compound; space group; case; method; remark; result; measured
IrCu6Al; No. 166; -; r²SCAN; -; density of states within about 0.2 eV of the Fermi level 0.488 states/eV per atom; -
CsCl-type VMn; -; sheared by +1.8% between the [001] and [110] axes; GGA-PBE; doubtful; density of states within about 0.2 eV of the Fermi level 0.362 states/eV per atom; -
HfPtS2Te2; Pm; +2% biaxial strain in the (001) plane; DFT-LDA; -; density of states within about 0.2 eV of the Fermi level 0.130 states/eV per atom; -
rocksalt germanium carbide; -; -; rev-vdW-DF2; -; "density of states within about 0.2 eV of the Fermi level 0.443 states/eV per atom; mean Fermi velocity 7.014 10⁵ m/s; energy relative to the Imm2 structure 365.4 meV/atom"; -
AuMnC2O6; No. 148; under 20 GPa; DFT-LDA; -; "density of states within about 0.2 eV of the Fermi level 0.356 states/eV per atom; spin polarisation near the Fermi level -99.77 %; largest spin moment on one atom 1.641 μB"; -
FeZnSn8; No. 21; -; GGA-PBE; -; "density of states within about 0.2 eV of the Fermi level 0.532 states/eV per atom; spin polarisation near the Fermi level -14.52 %; largest spin moment on one atom 0.965 μB"; -
MgSiN2 (magnesium silicon nitride); No. 187; -; GGA-PBEsol; -; "density of states within about 0.2 eV of the Fermi level 0.628 states/eV per atom; mean Fermi velocity 2.107 10⁵ m/s"; -
fluorite-type Al2Cu; No. 225; -; GGA-PBEsol; -; "density of states within about 0.2 eV of the Fermi level 0.276 states/eV per atom; mean Fermi velocity 11.50 10⁵ m/s; shear modulus (Hill average) 59.01 GPa; Young's modulus (Hill average) 148.4 GPa; elastic constant C11 169.3 GPa; elastic constant C12 68.32 GPa"; "Al2Cu (I4/mcm): shear modulus 41.4 GPa (4.2 K, ultrasonic pulse-echo); Al2Cu (theta phase, I4/mcm): Young's modulus 109.9 GPa (4.2 K, pulse-echo-overlap ultrasound)"